Calculated properties

With LDA (VWN), we obtain for GaBP2 (space group No. 115) (remark: doubtful: it includes the strain energy of another functional's geometry) an energy of mixing from BP and GaP in the F-43m structure of 218.9 meV/atom.
Calculations on WSi (space group No. 187) with PBE yield a resistivity times mean free path, ρλ (in the basal plane) of 21.23 10⁻¹⁶ Ω m² and a resistivity times mean free path, ρλ (along c) of 13.71 10⁻¹⁶ Ω m².
Calculations on potassium fluoride (space group No. 225) (10 GPa) with rSCAN yield a volume of 15.6 Å³/atom. As measured, KF (Fm-3m) at ambient pressure has a volume of 19.11 Å³/atom (diffraction).
With r2SCAN, we obtain for ScYGaN3 (space group No. 156) a formation energy of -1.37 eV/atom.
With HSEsol, we obtain for zinc-blende ZnSe (space group No. 216) ((111) biaxial strain, ε = +2%) a calculated smallest direct gap of 2.124 eV. In experiments on unstrained ZnSe (F-43m), the band gap is 2.58 eV (298 K).
With AM05, we obtain for TiRuCN (space group P3m1) a density of states within about 0.2 eV of the Fermi level of 0.461 states/eV per atom and a mean Fermi velocity of 2.984 10⁵ m/s.
Calculations on CuAl3 (space group No. 139) with r2SCAN yield a volume of 14.7 Å³/atom.
With HSE06@PBE, we obtain for cadmium metaarsenate (space group No. 162) (+2.25% strain along [0001], no Poisson relaxation) a calculated smallest direct gap of 4.173 eV.
With MACE-MPA-0 (machine-learned potential), we obtain for L12 Pt3In (space group Pm-3m) (-1.5% biaxial strain in the (001) plane, other dimensions held) an energy relative to the unstrained cell of 9.792 meV/atom and a mean in-plane stress, positive in tension of -6.482 GPa.
Calculations on TiMo (space group No. 221) with r2SCAN yield a formation energy of -0.01 eV/atom.
Calculations on ZrPtGe (space group No. 216) (6 GPa) with HSE06@PBE yield a calculated smallest direct gap of 2.496 eV.
Calculations on D022 tantalum trialuminide (space group No. 139) ((110) biaxial strain, ε = -2.4%) with PBE yield a calculated band gap of 0.00 eV. Experiment gives unstrained TaAl3 (I4/mmm) a band gap of 0 eV (metallic, no gap).